Within HSEsol, wurtzite indium phosphide (space group P6_3mc) is found to have a calculated largest gap near E_F of 1.287 eV and a calculated E_gap (HOMO-LUMO) of 1.287 eV. In the lab, InP (P63mc) shows a band gap of 1.42 eV (nanostructure, 300 K, photoluminescence). Within PBE+D3, a neutral As-on-Sb antisite in Rb2Ca2AsSb (space group P4mm) (under +1.5% of biaxial strain in the (001) plane, 24-atom cell) is found to have a calculated largest gap near E_F of 1.364 eV and a calculated E_gap (HOMO-LUMO) of 1.364 eV. Te at the Br position in ordered CsI0.5Br0.5 (space group I4/mmm) (-0.8% biaxial strain in the (001) plane, 1/8 doping) was studied in r2SCAN+rVV10, where its calculated largest gap near E_F equals 3.455 eV and its calculated E_gap (HOMO-LUMO) equals 0.000 eV. Nb substituting for Zr in ZrO2 (space group P42/nmc) (under -0.5% of biaxial strain in the (001) plane, 25% Nb) was studied in DFT-PBE, where its calculated largest gap near E_F equals 3.226 eV and its calculated E_gap (HOMO-LUMO) equals 0.000 eV. In experiments on undoped ZrO2 (tetragonal, P42/nmc), the band gap is 5.8 eV. Within B3LYP, CsBe2BO3F2 (space group R32) is found to have a calculated largest gap near E_F of 7.884 eV and a calculated E_gap (HOMO-LUMO) of 7.884 eV. As measured, CsBe2BO3F2 (R32) has an optical gap of 8.23 eV (UV absorption edge). Ag2GeS3 (space group Cm) was studied in HSE06@PBE, where its calculated largest gap near E_F equals 1.671 eV and its calculated E_gap (HOMO-LUMO) equals 1.671 eV. When Ag2GeS3 (Cmc21) is measured, the band gap is 1.98 eV (optical absorption edge). Within PBE0+D3(BJ)-ATM, ordered BiGa0.5Al0.5O3 (space group R3) is found to have a calculated largest gap near E_F of 4.762 eV and a calculated E_gap (HOMO-LUMO) of 4.762 eV. Within vdW-DF-cx, post-perovskite CaPtO3 is found to have a calculated largest gap near E_F of 1.071 eV and a calculated E_gap (HOMO-LUMO) of 1.071 eV.